Calculated properties

Task: estimate the r²SCAN result for the Zr₂GaC(101̄0) surface (P6₃/mmc).
Answer: surface energy γ 1.72 J m⁻²

Q: What does perturbation theory (r2SCAN) give for ordered InSb₀.₅P₀.₅ (I4̄2d)?
A: The electronic relative permittivity εel provided to AMSET is 12.4.

Q: What does AMSET without the carriers' screening of phonons (r2SCAN's bands fitted to HSE06's, with spin-orbit coupling) give for NaGe₃P₃ (Pmc2₁) (temperature: 300, bands: hse06, carriers: holes, doping: 19)?
A: The thermoelectric power from AMSET for 10¹⁹ holes/cm³ at 300 K is 312 uV/K, the AMSET-calculated p-type power factor maximized over carrier concentration at 300 K is 14.3 μW/(cm K²), the maximum p-type power factor along the best axis at 300 K from AMSET is 25.9 μW/(cm K²), the p-type power factor anisotropy at 300 K (AMSET, best-axis peak over worst-axis value at the same doping) is 3.7 and the p-type zT_max at 300 K for an assumed κ_lat is 0.35.

Q: What does PBEsol+DMFT at 600 K with a fixed double counting give for V₇Fe₁₇Ga₈ (I4mm) (double counting: fixed, bands: pbesol, kelvin: 600) (remark: sensitive to the assumed scattering)?
A: The paramagnetic PF (DMFT, 600 K) is 0.9 μW/(cm K²).

Q: What does HSE06 give for zinc-blende magnesium selenide (F4̄3m) (temperature: 300)?
A: The highest principal lattice thermal conductivity at 300 K from the Peierls–Boltzmann equation with the HSE06 hybrid functional is 25.49 W/m·K, the mean phonon thermal conductivity κph at 300 K for isotopically pure material (Boltzmann transport, HSE06) is 28.03 W/m·K, the relative contribution of four-phonon processes to the scattering of heat-carrying modes at 300 K, from the Boltzmann transport equation with HSE06 is 15.7 %, the MFP below which phonons contribute 50% of κ_lat at 300 K (HSE06, BTE) is 86.8 nm, the κ_lat (a axis, 300 K, HSE06 BTE) is 25.49 W/m·K and the κL along b at 300 K (BTE, HSE06) is 25.49 W/m·K.

Q: What does r2SCAN+U give for CoFe₂TcO₆ (R3)?
A: The calculated Kane energy parameter of the lowest vertical band-to-band transition is 0.05 eV, the calculated energy of the absorption threshold above the fundamental gap is 0.06 eV, the refractive-index anisotropy at 589 nm is 0.136 and the n at 589 nm is 3.13.

Q: What does r2SCAN+rVV10 give for Li₈Cu₃HgGe₄ (P4̄3m)?
A: The calculated energy band gap is 0.00 eV.

Q: What does r²SCAN give for Be₂PdSe₂S (P4̄m2)?
A: The atomic volume is 17.7 Å³/atom.

Task: estimate the r2SCAN, from the Fermi surface result for CaMg₂Pd (Cmcm).
Answer: average plasma frequency ωp 5.24 eV

Q: What does Boltzmann equation in PET-MAD, on a structure that the potential relaxed and DFT didn't give for MgB₂C₂ (Pnnm) (temperature: 300)?
A: The wave-like tunneling fraction of κL at 300 K from the Boltzmann transport equation with a machine learning potential is 0.56 %, the fractional four-phonon scattering rate Γ4/Γ_tot of heat-carrying phonons at 300 K from the Boltzmann transport equation (BTE) using an ML interatomic potential is 4.9 %, the phonon MFP at 50% of cumulative κL at 300 K from the Boltzmann transport equation with an MLIP is 20.6 nm, the κL along a at 300 K (MLIP, BTE) is 44.59 W/m·K, the κ_lat along the b axis at 300 K from the phonon Boltzmann equation with a machine-learned potential is 12.36 W/m·K and the c-axis κ_lat at 300 K from Boltzmann transport with a machine-learned force field is 75.31 W/m·K.

Q: What does Boltzmann equation in r2SCAN+rVV10 give for cadmium diphosphide (CdP₂) (I4₁22) (temperature: 300)?
A: The average lattice thermal conductivity at 300 K (r2SCAN+rVV10) is 5.5 W/m·K, the smallest eigenvalue of the κL tensor at 300 K (r2SCAN-BTE) is 4.55 W/m·K, the anisotropy factor κ_lat(max)/κ_lat(min) at T = 300 K from the BTE with the r2SCAN meta-GGA is 1.65, the average phonon linewidth-to-frequency ratio at 300 K from the Boltzmann transport equation with r2SCAN is 1.50 % and the fraction of the phonon thermal conductivity carried by interband tunneling at 300 K (r2SCAN BTE) is 1.00 %.
As measured, CdP2 (P43212) has a thermal conductivity of 15 W/(m K) (single crystal, 300 K).

Task: estimate the r2SCAN+rVV10 result for InMoTe₂Br (Pca2₁).
Answer: calculated Kane energy parameter of the lowest vertical band-to-band transition 1.36 eV

Q: What does r²SCAN give for the MgAl₂Te₄(101) surface (I4̄)?
A: The surface energy γ is 0.47 J m⁻².

Task: estimate the HSEsol result for trirutile Ta₂VO₆.
Answer: calculated minimum direct band gap 1.47 eV, bandgap calculated with spin–orbit coupling (SOC) 1.46 eV, calculated density 8.30 g/cm3 and signed distance to the hull of all other phases (positive above) -41 meV atom⁻¹

Q: What does r2SCAN+rVV10 give for the MgPdO₃(112̄) surface (P2₁/c)?
A: The surface energy γ is 1.97 J m⁻².

Q: What does rev-vdW-DF2 give for Bi₂Sb₂C₃H₆Te₅Cl₂ (P1)?
A: The magnetic moment is 0.00 Bohr magnetons per atom.

Q: What does r2SCAN+rVV10 give for Po₃Se₄ (C2/c)?
A: The root-mean-square Fermi speed ⟨v_F²⟩^(1/2) is 6.06 10⁵ m/s, the smallest unscreened plasma frequency for any polarisation direction is 2.56 eV, the ρ × λ is 24.1 10⁻¹⁶ Ω m², the resistivity times electron mean free path along the axis where the product is smallest is 16.8 10⁻¹⁶ Ω m², the highest ρλ among the transport axes is 41.7 10⁻¹⁶ Ω m² and the ωp,a is 2.56 eV.

Q: What does HSE06 give for YAc3Be4O10 (P1)?
A: The calculated minimum direct band gap is 5.92 eV and the bandgap calculated with spin–orbit coupling (SOC) is 5.88 eV.

Task: estimate the Boltzmann equation in PET-MAD, on a structure that the potential relaxed and DFT didn't result for CaMgS₂ (R3̄m) (temperature: 300).
Answer: wave-like tunneling fraction of κL at 300 K from the Boltzmann transport equation with a machine learning potential 2.41 %, fractional four-phonon scattering rate Γ4/Γ_tot of heat-carrying phonons at 300 K from the Boltzmann transport equation (BTE) using an ML interatomic potential 17.6 %, phonon MFP at 50% of cumulative κL at 300 K from the Boltzmann transport equation with an MLIP 14.8 nm, κL along a at 300 K (MLIP, BTE) 9.28 W/m·K, κ_lat along the b axis at 300 K from the phonon Boltzmann equation with a machine-learned potential 9.28 W/m·K and c-axis κ_lat at 300 K from Boltzmann transport with a machine-learned force field 11.19 W/m·K

Q: What does r²SCAN give for ordered Ca₂Ge₀.₅Si₀.₅ (Cmmm)?
A: The E_f is -0.46 eV/atom.

Q: What does r²SCAN give for TaBS (P3̄m1)?
A: The calculated energy band gap is 0.00 eV.

Task: estimate the r2SCAN+rVV10 result for LuSc₅Au₆Sb₈ (I4̄).
Answer: bulk modulus 95 GPa

Task: estimate the DD-r2SCANH result for calcite CaCO3 (R-3c).
Answer: calculated energy band gap 9.66 eV

Q: What does r2SCAN+DMFT at 600 K with a fixed double counting give for Ti₅Fe₇Sb₄ (P4̄3m) (double counting: fixed, bands: r2scan, kelvin: 600)?
A: The resistivity change with the assumed scattering rate scaled by 0.1 is 22 % and the κe(600 K) from paramagnetic DMFT is 5.7 W/m·K.